DFT results

- L12 Fe₃Ga, under uniaxial strain of -0.75% in the [111] direction: GGA-PBEsol V/N 11.6 Å3/atom; vs experimental value: unstrained Fe3Ga (Pm-3m): volume = 12.67 Å³/atom (diffraction)
- Cs₆H₄ClF [#12]: PET-MAD-S 1.6 (machine-learned potential) min. optical phonon freq. at Γ (imag. as negative) 30.88 cm-1
- Zn4HgSeTe4 [P1], +0.8% biaxial strain in the (001) plane: r²SCAN calculated min. direct gap 1.109 eV
- WSBr₂I₂ [#1]: MS-B86bl (remark: doubtful: it includes the strain energy of another functional's geometry) formation energy from the elements -0.18 eV/atom
- Ta₇Ru [#139]: vdW-DF2 V/N 18.6 Å3/atom
- Co₂AgS₄ [#227]: GGA-PBEsol mean density of states in a window of roughly ±0.4 eV centred on EF 0.513 states/eV per atom
- NbW₃S₅Te₃ [#156]: HSE06+D3(BJ) calculated band gap Eg 0.00 eV
- Ru₃CoAl₄ [#65]: HSE mean density of states in a window of roughly ±0.2 eV centred on EF 0.349 states/eV per atom
- Zr₃TeSeS₄, two-dimensional crystal: DFT-LDA directional harmonic mean hole mass ⟨1/mh*⟩⁻¹ 0.208 m0
- SrCuMnGe₂ [#119]: HSE formation energy from the elements -0.42 eV/atom
- HfZrIr₆B [#216], +3% (001) biaxial strain, out-of-plane dimension fixed: r²SCAN mean nearest-neighbour distance 2.288 angstrom, min. Hf–1NN distance 2.896 angstrom, distance from Hf to its farthest first-shell neighbor 2.939 angstrom
- Rb₂InH₅ [#123]: HSE CBM effective mass 0.40 m0
- ordered Ge₀.₇₅Sn₀.₂₅Se₀.₅Te₀.₅ [#99], under uniaxial strain of -0.8% in the [110] direction: r²SCAN V/N 26.3 Å3/atom
- CrCo₂Ge [#123], ε_biax = -1.6% in the (110) plane: PBEsol+DMFT calculated band gap Eg 0.00 eV
- NiAg3Cu4 [P2/m]: GGA-PBEsol V/N 13.2 Å3/atom
- ordered Mg₀.₂₅Zn₀.₇₅Po [#215]: GGA-PBEsol Hill shear modulus 14.74 GPa, Young's modulus (Voigt–Reuss–Hill average) 39.29 GPa, elastic constant C11 51.93 GPa, elastic constant C12 32.60 GPa, elastic constant C44 19.57 GPa, Hill-averaged Poisson ratio 0.332
- ReTi₂S₂Se₄ [#156]: SevenNet-l3i5 (machine-learned potential) (remark: doubtful: it includes the strain energy of another functional's geometry) formation energy from the elements -0.77 eV/atom
- EuCuAs [P4/nmm]: r²SCAN net magnetization 2.33 μ_B/atom; vs experimental value: EuCuAs (hexagonal BeZrSi-type, P63/mmc): saturation moment per atom = 2.353 μB (single crystal, in a saturating field, 2 K, magnetometry)
- zinc metasilicate [#72], +2% [001] uniaxial strain, lateral dimensions fixed: r²SCAN+D3(BJ) min. optical phonon freq. at Γ (imag. as negative) 26.19 cm-1, one-third of the trace of the high-frequency dielectric tensor 2.587, n∞ (orientational average) 1.608; vs experimental value: unstrained ZnSiO3 (amorphous): refractive index = 1.65 (at 589 nm)
- InAlO₃ [#161], ε_biax = -3% in the (10-10) plane: r²SCAN length of lattice vector c 12.93 angstrom, crystal density 6.447 g/cc, mean nearest-neighbour distance 1.903 angstrom, min. In–1NN distance 2.066 angstrom, distance from In to its farthest first-shell neighbor 2.331 angstrom, perpendicular strain ε⊥ along the (10-10) normal 2.139 %
- hcp iron [#194], under uniaxial strain of +2% in the [1-100] direction: EAM (force field) V/N 12.4 Å3/atom; vs experimental value: unstrained Fe (Im-3m): volume = 11.70 Å³/atom (8 K, diffraction)
- ZrMnPt₂ [#119], FM configuration: r²SCAN mean density of states in a window of roughly ±0.4 eV centred on EF 0.359 states/eV per atom, spin polarization around the Fermi energy -25.57 %, highest spin magnetic moment among all atomic sites 3.970 μ_B
- Ru₃Ir₂Ni₂ [#166], +2% (10-10) biaxial strain, out-of-plane dimension fixed: GGA-PBEsol mean density of states in a window of roughly ±0.2 eV centred on EF 1.344 states/eV per atom, strain energy 22.95 meV atom⁻¹, average in-plane normal stress (+ tensile, − compressive) 13.40 GPa
- Ti₂Te₃ [#148]: GGA-PBEsol V/N 23.8 Å3/atom
- MgCoC₄N₄Se₄ [#82]: MACE-MPA-0 (machine-learned potential) Hill shear modulus 4.38 GPa, Young's modulus (Voigt–Reuss–Hill average) 11.27 GPa, elastic constant C11 22.21 GPa, elastic constant C12 4.70 GPa, elastic constant C13 7.20 GPa, elastic constant C33 7.54 GPa
- MnNi₃Pt [#107], lattice fixed to that of MnNi₃Co: HSEsol net magnetization 1.31 μ_B/atom
- Mg2In2O5 [P63/mmc]: GGA-PBEsol calculated band gap Eg 1.42 eV
- BaLaP2O8 [P-3m1]: GAM V/N 17.7 Å3/atom
- Co₄PdFe [#25]: MACE-MPA-0 (machine-learned potential) V/N 12.1 Å3/atom
- Zr₃PtGa₅ [#189]: MACE-MPA-0 (machine-learned potential) elastic constant C44 87.34 GPa, Hill-averaged Poisson ratio 0.316, longitudinal sound speed in the polycrystalline material 4.761 km s⁻¹, vt (polycrystal) 2.469 km s⁻¹, Debye temperature (elastic) 315.7 K
- BaO6 [C2/c]: r²SCAN calculated band gap Eg 0.00 eV
- Co4PtPd2Ni3 [P4mm], at 15 GPa: GGA-PBEsol ΔV/V0 -5.547 %